In<sub>4</sub>BPAs<sub>4</sub> [Imm2, no. 44] / vdW-DF2 / mean atomic volume: 27.7 Å³/atom
K2TaBr6 [Fm-3m] / SevenNet-l3i5 (machine-learned potential) / mean atomic volume: 34.3 Å³/atom
ordered Mg<sub>0.5</sub>Hg<sub>0.25</sub>Zn<sub>0.25</sub>S [Cm, no. 8], -3% biaxial strain in the (010) plane / PET-OMat-S (machine-learned potential) / mean atomic volume: 22.5 Å³/atom
NiErAs [F-43m, no. 216] / PBEsol / mean atomic volume: 17.9 Å³/atom
SiSbTe3 [#8], Cm order with 63% unlike pairs / rev-vdW-DF2 / mean atomic volume: 29.4 Å³/atom
KAlSe2 [I4/mcm] / PET-MAD-S 1.6 (machine-learned potential) / mean atomic volume: 26.2 Å³/atom
akimotoite (magnesium metasilicate) [R-3, no. 148], +1.5% biaxial strain in the (11-20) plane / rigid-ion Morse (force field) / mean atomic volume: 9.4 Å³/atom; vs observed: unstrained MgSiO3 (R-3): volume 8.75 Å³/atom (diffraction)
VMnKF<sub>6</sub> [P312, no. 149], -3% biaxial strain in the (0001) plane / CHGNet 0.3.0 (machine-learned potential) / mean atomic volume: 16.6 Å³/atom
CdZrN2 [I41/amd] / r2SCAN / mean atomic volume: 13.0 Å³/atom
Mo2Ga2C [P63/mmc], -0.8% uniaxial strain along [0001] / PBEsol / mean atomic volume: 14.2 Å³/atom
permingeatite (Cu<sub>3</sub>SbSe<sub>4</sub>), -1.5% biaxial strain in the (110) plane / PET-OMAD-S (machine-learned potential) / mean atomic volume: 21.8 Å³/atom; vs observed: unstrained Cu3SbSe4 (I-42m): volume 22.59 Å³/atom (diffraction)
Al<sub>2</sub>Pd<sub>5</sub>Np [I4/mmm, no. 139] / r2SCAN (remark: not the ground state) / mean atomic volume: 16.1 Å³/atom